Compound; Space group; System; Theory; Remark; Result; lab value
Pt2GeSi; Pmma; -; BLYP; -; density of states within about 0.2 eV of the Fermi level 0.182 states/eV per atom; -
monoclinic Ga₇P₄Sb₃; Cm; -; PET-MAD-S 1.6 (machine-learned potential); -; bulk modulus 63 GPa; -
orthorhombic LiLaCdAs₂ (lithium lanthanum cadmium arsenide); Pmmm; constrained to the LiLaCdP₂ lattice; PET-OMat-S (machine-learned potential); -; "shear modulus (Hill average) 36.73 GPa; Young's modulus (Hill average) 95.53 GPa; Poisson's ratio (Hill average) 0.301; longitudinal speed of sound in a polycrystal 4.385 km/s; transverse speed of sound in a polycrystal 2.341 km/s; elastic Debye temperature 285.8 K"; -
GaAlO3; R-3; R-3 order with 25% unlike pairs; LDA; doubtful: it includes the strain energy of another functional's geometry; energy relative to the R3c order -0.474 meV/atom; -
ZrC; P63mc; -; HSE06@PBE; -; computed band gap 1.23 eV; -
orthorhombic ZrTi₂CoSi₄ (zirconium titanium cobalt silicide); Pmm2; -; LDA; -; energy of formation -0.55 eV per atom; -
CaCoNiAs2; I-4m2; +2% biaxial strain in the (110) plane, other dimensions held; MACE-MPA-0 (machine-learned potential); -; "energy relative to the unstrained cell 5.456 meV/atom; mean in-plane stress, positive in tension 2.449 GPa"; -
cubic VNbC₂ (vanadium niobium carbide); Fd3̄m; -; PET-OMat-S (machine-learned potential); -; "shear modulus (Hill average) 171.7 GPa; Young's modulus (Hill average) 427.1 GPa; highest zone-centre vibration of the computed cell 662.1 cm⁻¹; energy relative to the R-3m order 0.594 meV/atom; Poisson's ratio (Hill average) 0.244; longitudinal speed of sound in a polycrystal 8.634 km/s"; -
orthorhombic ordered AlP₀.₈As₀.₂; Imm2; -3% uniaxial deformation along [100]; GFN1-xTB (tight binding); -; volume 21.1 Å³ per atom; -
α-Ta2C; P-3m1; +2% biaxial strain in the (0001) plane, other dimensions held; PBE; without LO-TO splitting; top optical phonon 612 cm⁻¹; -
cuprite (Cu₂O); -; -; r2SCAN; -; "hole mass (harmonic mean over directions) 0.440 m_e; shear modulus (Hill average) 6.01 GPa; Young's modulus (Hill average) 17.74 GPa; elastic constant C11 137.5 GPa; elastic constant C12 119.8 GPa"; hole mass 0.58 m_e (cuprite), shear modulus 10.35 GPa (Cu2O type, Hill average from single-crystal elastic constants, ultrasonic pulse), Young's modulus 30.1 GPa, C11 121 GPa (cuprite, simple cubic, quoted earlier experiment), C12 105 GPa
tetragonal GaAl₂ intermetallic; I4/mmm; +0.8% uniaxial deformation along [100]; PBEsol; doubtful: the k-mesh, or the interpolation on it, may be too coarse; "lattice constant c 11.65 Å; density 4.104 g/cm³; mean distance to the nearest neighbour 2.832 Å; shortest distance from Ga to its first shell of neighbours 2.848 Å; longest distance from Ga to its first shell of neighbours 2.948 Å; mean transverse strain -0.216 %"; -
orthorhombic FePtNi₆ intermetallic; Pmm2; (010) plane strained biaxially by +2%; PBEsol; -; volume 11.4 Å³ per atom; -
lonsdaleite Si; -; -; MACE-MPA-0 (machine-learned potential); -; "shear modulus (Hill average) 53.12 GPa; Young's modulus (Hill average) 132.3 GPa; elastic constant C11 158.6 GPa; elastic constant C12 58.16 GPa; elastic constant C13 32.42 GPa; elastic constant C33 216.9 GPa"; "Si (Fd-3m): shear modulus 66.6 GPa (isotropic aggregate from single-crystal elastic data); Si (diamond, Fd-3m): Young's modulus 160 GPa"
orthorhombic Cs₃Cl₂Br; Immm; -; PBE; -; mean electron mass 0.41 electron masses; -
Fe2Ga; Cmmm; -; PBEsol; -; volume 11.8 Å³ per atom; -
monoclinic AgLiGeS₃; P2₁; -; r2SCAN; -; mean distance from the Li site to its 4 nearest neighbours 2.431 Å; -
cubic CaH₂ (calcium hydride); Fm3̄m; -; PET-OMat-S+D3(BJ) (machine-learned potential); -; lowest optical phonon at the zone centre (negative if imaginary) 727.9 cm⁻¹; -
Au; -; -; PBEsol; -; "density of states within about 0.2 eV of the Fermi level 0.296 states/eV per atom; mean Fermi velocity 13.08 10⁵ m/s"; -
orthorhombic TaVN₂ (tantalum vanadium nitride); Amm2; (001) plane strained biaxially by +1.6%; SCAN; -; density of states within about 0.2 eV of the Fermi level 0.077 states/eV per atom; -
CoPtNi2Al4; I4/mmm; -; SevenNet-l3i5 (machine-learned potential); without LO-TO splitting; top optical phonon 362 cm⁻¹; -
AlVC2; P3m1; -2% biaxial strain in the (0001) plane; PBEsol; -; "lattice constant a 3.329 Å; lattice constant c 8.468 Å; density 4.165 g/cm³; mean distance to the nearest neighbour 1.938 Å; shortest distance from V to its first shell of neighbours 1.928 Å; longest distance from V to its first shell of neighbours 2.058 Å"; -
trigonal Mg₃PSb; P3m1; at a pressure of 2 GPa; PBE0@PBE; -; computed smallest direct gap 2.070 eV; -
TiCoNiAl; Pmmm; -; MACE-MPA-0 (machine-learned potential); doubtful: it relaxed to a cell whose proportions differ from the given one's by over 8%; lowest optical phonon at the zone centre (negative if imaginary) 141.9 cm⁻¹; -